SCAN+rVV10 run on orthorhombic gadolinium scandium oxide GdScO3 (Pnma, No. 62) finished: net magnetization = 1.40 μB/atom
HSE run on orthorhombic magnesium vanadium oxide MgVO3 (Cmcm, No. 63) finished: net magnetization = 0.20 μB/atom
HISS run on trigonal Pt-Ni-Cu compound PtNi2Cu3 (P3m1, No. 156) finished: net magnetization = 0.37 μB/atom
WC run on Mn2IrRh2PtAlGa (I212121) finished: net magnetization = 1.10 μB/atom
r²SCAN run on MnCo3 (R-3m), (0001) surface, 3.9 Å film finished: net magnetization = 2.33 μB/atom
GGA-PBEsol run on tetragonal Co-Cu compound Co8Cu (I4/mmm, No. 139) finished: net magnetization = 1.41 μB/atom
HSE run on tetragonal yttrium manganese nickel germanide YMnNiGe2 (I-4m2, No. 119), (100) slab, 6.0 Å thin film finished: net magnetization = 0.89 μB/atom
HSE run on UCuGa (P63/mmc) finished: net magnetization = 1.01 μB/atom
GGA-PBEsol run on orthorhombic Fe-Co-Pd-Pt compound Fe5CoPd2Pt2 (Pmm2, No. 25) finished: net magnetization = 1.71 μB/atom
GGA-PBEsol run on tetragonal V-Ir compound VIr2 (I41/amd, No. 141), (001) slab, 5.8 Å thin film finished: net magnetization = 0.00 μB/atom
r²SCAN run on MnSn (P6/mmm), (10-11) surface, 7.4 Å film finished: net magnetization = 1.80 μB/atom
r²SCAN+D3(BJ)-ATM run on trigonal barium ruthenium vanadium oxide BaRuV2O8 (P-3m1, No. 164), (10-10) slab, 14.3 Å thin film finished: net magnetization = 0.20 μB/atom
WC run on tetragonal Fe-Co-Pt compound Fe3CoPt4 (P4/mmm, No. 123) finished: net magnetization = 1.54 μB/atom
r²SCAN run on Co-Cu compound Co3Cu, (11-20)-cut slab, roughly 7 Å in thickness, a {110} face of the cubic parent, outermost copper substituted with platinum finished: net magnetization = 1.42 μB/atom
DFT-LDA run on tetragonal Co-Ni-Al compound Co2NiAl (I-4m2, No. 119), (100) slab, 7.3 Å thin film finished: net magnetization = 0.63 μB/atom
GGA-PBEsol run on rhombohedral copper chromium sulfide CuCrS2 (R3m, No. 160), (11-20) slab, 3.5 Å thin film finished: net magnetization = 0.75 μB/atom
WC run on cubic Pu-Ru compound PuRu (Pm-3m, No. 221) (remark: doubtful) finished: net magnetization = 2.14 μB/atom
GGA-PBEsol run on cubic chromium aluminum telluride Cr4AlTe8 (F-43m, No. 216) finished: net magnetization = 0.85 μB/atom
r²SCAN run on Fe2Ga2S5 (P-3m1), sheet, 2 layers (remark: not the ground state) finished: net magnetization = 0.89 μB/atom
GGA-PBEsol run on tetragonal Cs2UI4Br2 (I4/mmm, No. 139) finished: net magnetization = 0.22 μB/atom
r²SCAN+rVV10 run on trigonal BaSr2FeSn2O9 (P-3m1, No. 164) finished: net magnetization = 0.27 μB/atom
HISS run on strontium manganese rhodium germanide SrMnRhGe2, (100)-cut slab, ≈8-Å-thick layer finished: net magnetization = 0.73 μB/atom
r²SCAN+rVV10 run on tetragonal CaCo2B2N (I4/mmm, No. 139), (100) slab, 6.9 Å thin film finished: net magnetization = 0.30 μB/atom
r²SCAN run on Heusler Mn2VAl (remark: doubtful) finished: net magnetization = 1.08 μB/atom; vs experimental value: saturation moment per atom 0.485 μB (full Heusler, 5 K, magnetisation)
r²SCAN run on Nb-Mo-Ru compound Nb3Mo2Ru, (010)-cut slab, roughly 14 Å in thickness, a {110} face of the cubic parent, outermost ruthenium substituted with cobalt finished: net magnetization = 0.09 μB/atom
HISS run on tetragonal Mn-Pd-Ni-Ga compound MnPdNiGa (I-4m2, No. 119), (100) slab, 3.8 Å thin film finished: net magnetization = 1.18 μB/atom
r²SCAN run on Ti5NbCo4 (P4/mmm) finished: net magnetization = 0.36 μB/atom
HSE run on rhombohedral Np-Rh compound NpRh3 (R-3m, No. 166) finished: net magnetization = 0.79 μB/atom
r²SCAN run on tetragonal iridium indium oxide IrIn2O6 (P42/mnm, No. 136), (001) slab, 14.7 Å thin film finished: net magnetization = 0.26 μB/atom
DFT-LDA run on Mo-Ru compound MoRu2, (0001)-cut slab, ~13 Å thick, outermost Ru replaced by Fe finished: net magnetization = 0.72 μB/atom
LDA+U run on monoclinic aluminum vanadium oxide Al2V2O7 (C2/c, No. 15), (001) slab, 9.7 Å thin film finished: net magnetization = 0.18 μB/atom
r²SCAN run on tetragonal CmCdO2 (P4/mmm, No. 123) finished: net magnetization = 1.79 μB/atom